DFT results

Formula	Symmetry	System	Theory	Calculated band gap [eV]	observed
GeSi2N4	Pm, #6	applied [001]–[010] shear of +2.25%	GFN1-xTB (tight binding)	3.96	-
β-Si3N4	-	applied [1-100]–[11-20] shear of +3%	HSE06@PBE	5.71	unstrained Si3N4 (Fd-3m): band gap = 5.05 eV
cubic SrTiO3	Pm-3m	+2.4% biaxial strain in the (110) plane, other dimensions held	MS2	2.03	unstrained SrTiO3 (Pm-3m): band gap = 3.2 eV (298 K)
Sn3Zr3N8	R-3m, #166	-	mBJ	2.65	-
MgZr4GeC2	P-6m2, #187	-	r2SCAN+rVV10	0.00	-
ReMoNb2S8	Pmm2, #25	-	DFT-LDA	0.00	-
NbTaO5	Pm, #6	at a pressure of 12 GPa	DFT-LDA	2.62	-
MgCd2S3	P3m1, #156	(0001)-plane biaxial strain: +3.6%, cell clamped out of plane	HSE06@PBE	2.35	-
LaRbAsCl	R3m, #160	(0001)-plane biaxial strain: +1%, cell clamped out of plane	GGA-PBEsol	1.77	-
Mg2Cd2Se3Te	P3m1	+2.4% biaxial strain in the (0001) plane	PBE0	2.53	-
HfOS	P2_13, #198	-	GGA-PBE	2.81	-
CdI2	-	atomically thin sheet, under an in-plane biaxial strain of +1%	HSE06@PBE	3.39	-
SnSiO4	Cmmm, #65	biaxial ε∥ = -0.75%, (001) plane	DFT-LDA	1.83	-
BaSrTi2O6	Amm2	-	GW (G₀W₀@PBE)	3.33	Ba0.5Sr0.5TiO3 (alloy, Pm-3m): optical gap = 3.05 eV (film, spin-coated at 5500 rpm on Si(100), annealed 850 C, reflectance Tauc plot)
AlB4Sb5	R3m, #160	-	MS2	0.00	-
La4N2Te3	Pnnm	-	HSE06@PBE	1.34	-
PtReS2Te2	Imm2, #44	-	rSCAN	0.00	-
wurtzite BAs	P6_3mc, #186	(0001)-plane biaxial strain: +2%, cell clamped out of plane	HSE06@PBE	1.72	unstrained BAs (F-43m): band gap = 1.8 eV (approximate value)
TiSiO4	C2, #5	biaxial ε∥ = +1%, (010) plane	WC	3.45	-
MoTe2	-	atomically thin sheet, under an in-plane biaxial strain of +4%	HSE06 hybrid DFT	1.42	-
TiHf3O8	P2/m, #10	-	WC	2.34	-
NiRbF3	Pm-3m, #221	-	DFT-LDA	0.96	-
H2O	P42nm	-	rSCAN	6.25	H2O (ice, P63/mmc): optical gap = 7.4 eV (ultraviolet absorption edge)
Nb2S3Se	P3m1	+2% biaxial strain in the (0001) plane	r2SCAN meta-GGA	0.00	-